DFT results

Q: What does PET-OMat-S (machine-learned potential) give for orthorhombic Hg₄MnSe₂Te₃ (Imm2) (remark: not the ground state)?
A: The compression modulus is 37 GPa.

In experiments on unstrained SiSe2 (phase not stated), the band gap is 2.4 eV.
Q: What does HSE06@PBE give for SiSe2 (I-42d) (on the lattice of GeSe2)?
A: The computed electronic band gap is 3.25 eV.

Task: estimate the PBEsol result for cubic CaF₆Ti (Fm3̄m) (uniaxial strain ∥ [110]: +2%).
Answer: min. optical phonon freq. at Γ (imag. as negative) 21.21 1/cm, average electronic part of the relative permittivity 2.152 and long-wavelength index of refraction (isotropic average) 1.467

Q: What does PET-MAD-S 1.6 (machine-learned potential) give for trigonal AsB₃PSb (P3m1)?
A: The compression modulus is 134 GPa.

Task: estimate the r2SCAN result for orthorhombic In₃Ni₃Rh₃ScY₂ (Imm2) ((010) biaxial strain, ε = +0.5%).
Answer: atomic volume 17.1 Å³/atom

Q: What does PBEsol give for trigonal C₂SiTi (P3m1) (pressurized to 9 GPa) (remark: without LO-TO splitting)?
A: The highest phonon wavenumber at q = 0 (without LO–TO splitting) is 773 1/cm.

Q: What does r2SCAN give for tetragonal AlY₂ (I4/mcm)?
A: The formation enthalpy is -0.28 eV atom⁻¹.

Q: What does r2SCAN give for orthorhombic ordered Sc₀.₂₅Ga₀.₂₅Al₀.₅N (Cmmm)?
A: The a is 5.957 Å, the unit-cell parameter b is 8.424 Å, the c lattice constant is 3.002 Å, the calculated density is 4.953 g/cm³, the average nearest-neighbor distance ⟨d_NN⟩ is 2.088 Å and the minimum first-shell coordination distance d_min of Al is 2.107 Å.

Q: What does HSE06 give for hexagonal GeHf₂N (P6₃/mmc) ((0001) biaxial strain, ε = -1.2%)?
A: The computed electronic band gap is 0.00 eV.

Task: estimate the PBEsol result for tetragonal AgAs₂In₃S₂ (P4̄m2) (pressurized to 1.5 GPa).
Answer: atomic volume 25.4 Å³/atom

Q: What does PBEsol give for MoSi2-type PdZr₂ (strained +3% in shear between [110] and [001]) (remark: without LO-TO splitting)?
A: The highest phonon wavenumber at q = 0 (without LO–TO splitting) is 229 1/cm.

In experiments on BiFeO3 (perovskite), the saturation moment per atom is 0.01 μB (in a saturating field, 5 K, weak ferromagnetism of canted antiferromagnet, epitaxial film, SQUID magnetometry).
Task: estimate the AM05 result for rhombohedral BiFeO₃ (+2% equibiaxial strain in (101̄0), other strain components zero).
Answer: magnetic moment 0.00 Bohr magnetons per atom

Task: estimate the PET-MAD-S 1.6+D3(BJ) (machine-learned potential) result for orthorhombic ordered Mg₀.₂₅Cd₀.₅Zn₀.₂₅S (Pmm2).
Answer: compression modulus 65 GPa

Q: What does r2SCAN give for triclinic Cl₄I₂InNa₃ (P1̄)?
A: The atomic volume is 29.5 Å³/atom.

Task: estimate the PBEsol result for tetragonal N₄Ta₂VZr (P4mm) (remark: not the ground state; doubtful).
Answer: min. optical phonon freq. at Γ (imag. as negative) 54.10 1/cm

In the lab, Cd0.2Zn0.8S (alloy, F-43m) shows a band gap of 3.25 eV (film, 190 nm, optical absorption).
Q: What does r²SCAN+D4 give for rhombohedral ordered Cd₀.₂Zn₀.₈S (R3m)?
A: The computed electronic band gap is 2.12 eV.

Q: What does HISS give for cubic CuNi₄Sc (F4̄3m) (pressurized to 6 GPa)?
A: The computed electronic band gap is 0.00 eV.

Q: What does AM05 give for cubic AlN (F4̄3m) (strained +2.25% in shear between [110] and [001])?
A: The elastic strain energy is 2.998 meV atom⁻¹ and the shear stress is 4.057 GPa.

Task: estimate the r²SCAN+rVV10 result for CdHg3STe3 (R3m).
Answer: formation enthalpy -0.26 eV atom⁻¹

Q: What does PBEsol give for orthorhombic Ag₂V (Cmcm) (remark: not the ground state)?
A: The longitudinal sound velocity v_l (polycrystalline) is 4.442 km/s, the transverse acoustic velocity v_T in polycrystalline form is 2.092 km/s and the elastic-constant Debye temperature T_D is 279.8 K.

Q: What does AM05 give for cubic AlCa₃O (Pm3̄m) (uniaxial strain ∥ [110]: -1%)?
A: The density of states within about 0.2 eV of the Fermi energy is 0.701 states/eV per atom.

Task: estimate the PBEsol result for Fe3GaSi2 (P6/mmm) (-0.8% biaxial strain in the (0001) plane).
Answer: density of states within about 0.4 eV of the Fermi energy 0.505 states/eV per atom, maximum zone-centre vibrational frequency of the computational cell 484.1 1/cm, maximum atom-resolved spin moment 1.502 μ_B, elastic strain energy 2.195 meV atom⁻¹ and mean in-plane stress (negative in compression) -3.531 GPa

Q: What does TPSSh give for orthorhombic ordered Ga₀.₈Al₀.₂P₀.₈As₀.₂ (Imm2)?
A: The computed electronic band gap is 2.06 eV.

Task: estimate the OFR2 result for rock-salt InAs (Fm-3m) (-3% uniaxial strain along [110]).
Answer: density of states within about 0.2 eV of the Fermi energy 0.542 states/eV per atom, average Fermi velocity 7.913 10⁵ m/s and uniaxial stress σ (positive in tension) -2.624 GPa

Task: estimate the HSE03 result for C54 Ge₂Ti ((001) biaxial strain, ε = +0.5%).
Answer: min. optical phonon freq. at Γ (imag. as negative) 92.27 1/cm

Q: What does r2SCAN give for rhombohedral CaGa₂O₆Ti (R3)?
A: The static dielectric constant is 18.0.

Q: What does PET-OMat-S (machine-learned potential) give for tetragonal Co₂CsP₂ (I4/mmm)?
A: The compression modulus is 51 GPa.

Task: estimate the MS1 result for tetragonal PtRu (P4/nmm).
Answer: atomic volume 14.1 Å³/atom

Task: estimate the r2SCAN result for rhombohedral AlBGa₄N₆ (R3) (uniaxial strain ∥ [0001]: +1%).
Answer: atomic volume 10.2 Å³/atom

Task: estimate the optB86b-vdW result for orthorhombic Al₄NiRhRu₂ (Pmm2).
Answer: atomic volume 13.0 Å³/atom

Q: What does HSE06 give for CoSb2-type IrN₂ (uniaxial strain ∥ [100]: +0.75%)?
A: The computed minimum vertical band gap is 1.833 eV, the elastic strain energy is 1.246 meV atom⁻¹ and the uniaxial stress σ (positive in tension) is 5.920 GPa.

Task: estimate the r2SCAN result for orthorhombic Ge₂Pb₃Se₂Te₃ (Imm2).
Answer: computed minimum vertical band gap 0.668 eV